Simulation summary

r²SCAN+D3(BJ) predicts that Hf₃TiSe₈ (R-3m) has a volume of 24.9 Å³/atom.
In the lab, unstrained Ca3SnO (Pm-3m) shows a volume of 22.59 Å³/atom (diffraction). OFR2 gives antiperovskite Ca₃SnO (biaxial ε∥ = +1.5%, (110) plane) a volume of 22.4 Å³/atom.
PET-OMat-S (machine-learned potential) predicts that InGa2B3As6 (P3m1) has a volume of 19.3 Å³/atom.
r2SCAN gives Ba₂Ge₂AsP₃ (C2) (under uniaxial strain of -0.8% in the [001] direction) a volume of 26.5 Å³/atom.
MS-B86bl predicts that Ni5Al (P4/mmm) has a volume of 11.0 Å³/atom.
When Sr2RuO4 (I4/mmm) at ambient pressure is measured, the volume is 13.75 Å³/atom (diffraction). LDA predicts that Sr2RuO4 (I4/mmm) (at 15 GPa) has a volume of 12.1 Å³/atom.
PET-MAD-S 1.6+D3(BJ) (machine-learned potential) gives C6FI2N3O6 (C2) (-1% uniaxial strain along [001]) a volume of 16.2 Å³/atom.
LDA gives WRuCoAl (Pmmm) a volume of 13.0 Å³/atom.